crystal	space group	system	expt.	method	remark	result
monoclinic MnSe₂O₅	C2/c, no. 15	(001) surface, 7.6 Å film	-	LDA	-	maximum local spin moment 4.779 μB
monoclinic nickel manganese oxide Ni₂Mn₃O₈	C2/m, no. 12	-	-	LDA	-	maximum local spin moment 2.810 μB
wolframite-type nickel(II) molybdate	P2/c, no. 13	-	NiMoO4 (C2/m): ordered moment 1.45 μB (for Ni, 1.5 K, neutron powder diffraction)	PBEsol	not the ground state	maximum local spin moment 1.476 μB
tetragonal manganese silver indium sulfide MnAgIn₂S₄	I4̄2m, no. 121	-	-	HSE06	-	maximum local spin moment 4.318 μB
cubic manganese cobalt boride Mn₂Co₂₁B₆	Fm3̄m, no. 225	Cu_Co center (3-fold site), 1 in 21	-	HSE06	-	maximum local spin moment 3.987 μB
La2O3-type diuranium trinitride	-	(0001) surface, 5.7 Å film	-	PBEsol+SOC	-	maximum local spin moment 1.297 μB; largest absolute orbital contribution to an atom's magnetic moment 1.428 μB
monoclinic CuCrGeS₄	C2/m, no. 12	-	-	r2SCAN+rVV10	-	maximum local spin moment 2.729 μB
triclinic Al₅B₂₀CN₂₄	P1, no. 1	-	-	LDA	-	maximum local spin moment 0.266 μB